Simulation summary

* GaIn2Rh2Ru [I4/mmm]: HSE06 density of states within about 0.4 eV of the Fermi energy 0.211 states/eV per atom, isotropic shear modulus μ (Hill approximation) 83.36 GPa, isotropic Young's modulus in the Voigt–Reuss–Hill (VRH) scheme 217.9 GPa, frequency of the highest optical mode at Γ in the computed cell 240.4 cm^-1, alloy formation enthalpy from the P4/mmm parent compounds RuRh2Ga3 and RuRh2In3 41.38 meV per atom, Poisson's ratio ν_H in the Hill approximation 0.307
* Pd5YSi [P4/mmm]: PBEsol density of states within about 0.2 eV of the Fermi energy 0.145 states/eV per atom, isotropic shear modulus μ (Hill approximation) 64.54 GPa, isotropic Young's modulus in the Voigt–Reuss–Hill (VRH) scheme 171.0 GPa, C11 232.9 GPa, C12 150.0 GPa, C13 110.7 GPa
* Zn6S2Te3Se [P1]: PBEsol lowest Γ-point phonon frequency excluding acoustic modes (imaginary reported as negative) 49.35 cm^-1
* AlRhTa [Imma]: r2SCAN density of states within about 0.2 eV of the Fermi energy 0.913 states/eV per atom
* NiCoAs [P4/nmm]: r2SCAN (remark: doubtful: the average over energy may be far from the value at the Fermi level itself, and can even change the other way) density of states within about 0.4 eV of the Fermi energy 0.522 states/eV per atom
* Li2NaF3 [I4/mmm]: PBEsol hole effective mass (harmonic mean over directions) 1.914 mₑ, C11 -818.0 GPa, C12 989.4 GPa, C13 15.79 GPa, C33 93.30 GPa
* CuAuBa2 [Fm-3m]: HSE06 (remark: doubtful) average v_F 5.087 10⁵ m/s
* diboron triselenide [Cmc2_1]: PBEsol static ε_r 9.7
* ordered Ba0.5Ca0.5LiP [P-3m1]: HSE06 theoretical minimum direct energy gap 1.740 eV
* InKCl3 [R3]: PET-OMAD-S (machine-learned potential) average volume per atom 30.7 Å3/atom
* GaIn3N2SbP [Cm]: HSE06 average volume per atom 20.7 Å3/atom
* Ga4In2NP4As [P1]: DD-RSH-CAM theoretical minimum direct energy gap 1.001 eV
* sodium hydroselenide [P2_1/m]: HSE06 formation energy per atom -0.66 eV atom⁻¹; vs measured: NaHSe (phase not stated): formation enthalpy -27.8 kcal/mol (298 K)
* Ca2SrSSe2 [Immm], ε_biax = -2.4% in the (001) plane: r2SCAN static ε_r 10.7
* Sn2CaK2S4 [C2/m], ε_biax = +2.4% in the (100) plane: r2SCAN average volume per atom 31.5 Å3/atom
* ZnAgCuGeS4 [I-4]: GAM B_0 54 GPa
* ordered Ta0.5Nb0.5RhPtZn [C222]: PBEsol (remark: without LO-TO splitting) highest phonon wavenumber at q = 0 (without LO–TO splitting) 245 cm^-1
* PtMn2W [P4/mmm]: PBEsol density of states within about 0.4 eV of the Fermi energy 0.880 states/eV per atom, spin polarization near the Fermi level -23.79 %, frequency of the highest optical mode at Γ in the computed cell 271.6 cm^-1, largest on-site spin moment 1.115 μB
* YInS2 [R-3m]: PBEsol (remark: doubtful) electron effective mass m* 0.89 mₑ
* ordered Ta0.5Nb1.5Ni [Fmm2]: SevenNet-l3i5 (machine-learned potential) average volume per atom 15.8 Å3/atom
* Cd2SnS2Se [P3m1]: optPBE-vdW B_0 61 GPa
* In3KF4 [Pm]: r2SCAN mass per unit volume 4.727 g/cm³, mean distance to the closest neighbouring atom 2.315 Å, lattice constant a 5.740 Å, b-axis lattice constant 4.697 Å, c lattice constant 6.019 Å, β (conventional cell) 95.81 °
* ordered ZnS0.25Se0.75 [P3m1], pressure: 1.5 GPa: TPSS theoretical minimum direct energy gap 1.618 eV
* NaKAsH [P3m1], fixed KNaPH cell: r2SCAN+D3(BJ)-ATM static ε_r 10.5
* NiIr2CoSi2 [I-4]: r2SCAN average volume per atom 13.5 Å3/atom
* α-silver gallate, +1% strain applied along the [11-20] axis: HSE06 lattice constant a 2.997 Å, c lattice constant 18.54 Å, mass per unit volume 7.191 g/cm³, mean distance to the closest neighbouring atom 2.016 Å, smallest first-neighbour distance of silver 2.096 Å, maximum distance from Ag to its first-shell neighbors 2.096 Å; vs measured: unstrained AgGaO2 (3-layer polytype, R-3m): a = 2.991, c = 18.555 Å (powder XRD)
* ZnIrCo2 [P4/mmm]: r2SCAN density of states within about 0.2 eV of the Fermi energy 0.735 states/eV per atom, average v_F 3.804 10⁵ m/s, spin polarization near the Fermi level -74.00 %, largest on-site spin moment 2.120 μB
* AsSeI [P2_1/m]: r2SCAN+D3(BJ) lowest Γ-point phonon frequency excluding acoustic modes (imaginary reported as negative) 41.28 cm^-1
* Pb2Ge3SeTe4 [Imm2]: r2SCAN+rVV10 hole effective mass (harmonic mean over directions) 0.181 mₑ
* Sb2S2Se [R-3m]: r2SCAN+rVV10+SOC average volume per atom 25.3 Å3/atom
* ordered Sr0.5Ca0.5Mg2PAs [Cm]: SCAN (remark: doubtful: it includes the strain energy of another functional's geometry) formation energy per atom -1.12 eV atom⁻¹
* Sb4Se3 [Pnma], pressure: 0.5 GPa: rVV10 average volume per atom 31.8 Å3/atom